[DFT (r2SCAN)] C3NaNb4S2 (space group P-3m1): average volume per atom = 13.5 Å^3/atom
[r²SCAN+rVV10] cadmium telluride (space group I-43d): average volume per atom = 33.4 Å^3/atom; vs observed: CdTe (F-43m): volume = 34.01 Å³/atom (diffraction)
[DFT (r2SCAN)] silver hydrogen fluoride (space group Pa-3), (210) face: surface energy = 0.25 J/m^2
[r²SCAN+rVV10] lithium selenogallate (space group Pna2_1): B0 = 41 GPa
[the study of a defect (r²SCAN, against HSE06's band edges)] Ag2CuO4P (space group P1), H_i: ΔEf of the defect at midgap under optimal growth conditions for its formation = 1.11 eV
[r²SCAN+rVV10] MgSeSiSr4Te2 (space group P4/nmm): average volume per atom = 32.0 Å^3/atom
[DFT (r2SCAN)] BeSiZr (space group P6_3/mmc): shear modulus = 123 GPa, elastic modulus = 288 GPa
[DFT (r2SCAN)] AsB7P6 (space group R3m): ΔEf = -0.42 eV atom⁻¹
[r²SCAN+rVV10] Hg2Se4Sn (space group I-4), (103) face: surface energy = 0.49 J/m^2
[r²SCAN+rVV10] KNb8P4Se8 (space group P-6m2): D_calc = 5.39 g/cm3, ΔE vs. competing phases = 15 meV/atom, crystal binding energy relative to isolated atoms = 5.42 eV atom⁻¹, D(EF) = 0.54 per eV per atom
[DFT (r2SCAN)] Fe4Si (space group R-3m): average volume per atom = 11.4 Å^3/atom
[hybrid DFT (HSE06)] barium erbium niobate (space group I4/m) (remark: 4f levels left out): computed energy band gap = 4.56 eV
[DFT (r2SCAN)] CrO5P (space group P4/n): average volume per atom = 11.5 Å^3/atom
[r²SCAN+U+rVV10] manganese molybdate (space group R-3): B0 = 46 GPa
[DFT (r2SCAN)] SbSc2Se (space group Pmmn): elongation of the equilibrium crystal habit = 1.02, Wulff shape flatness = 1.15, relative area of the most exposed facet family in the Wulff construction = 24 %, surface energy weighted by Wulff facet area fractions = 0.85 J/m^2, E_form (5 nm NP) = -1.301 eV atom⁻¹, sphericity of the Wulff shape = 0.93
[r²SCAN, against HSE06's band edges] LiZn2InTe4 (space group Pmn21), Na on Zn's site: acceptor ionisation energy (EA − EV) = 0.23 eV, deepest defect energy level (above the VBM or below the CBM, whichever is closer) = 0.23 eV
[DFT (r2SCAN)] Ga2(CN2)3 (space group R-3c): ΔEf = -0.07 eV atom⁻¹
[DFT (r2SCAN)] ScHf2Ti6N11 (space group C2/m): D_calc = 6.80 g/cm3, ΔE vs. competing phases = 24 meV/atom, crystal binding energy relative to isolated atoms = 6.71 eV atom⁻¹, D(EF) = 0.27 per eV per atom
[DFT (r2SCAN)] zinc-blende GaP (space group F-43m): magnetic moment = 0.00 μB/atom
[r²SCAN+rVV10] As2P2S7 (space group P21/c): B0 = 12 GPa
[DFT (r2SCAN)] AsB2FeNi4Zn2 (space group P4/mbm): D_calc = 8.07 g/cm3, ΔE vs. competing phases = 136 meV/atom, crystal binding energy relative to isolated atoms = 4.29 eV atom⁻¹, D(EF) = 0.42 per eV per atom
[DFT (r2SCAN)] AlCuNi2 (space group Fm-3m), (111) face: surface energy = 2.32 J/m^2
[DFT (r2SCAN)] CoFe2 (space group P-3m1), (10-10) face: E_vac − EF = 4.13 eV
[DFT (r2SCAN)] In3O2Pr7 (space group Cmmm): average volume per atom = 26.2 Å^3/atom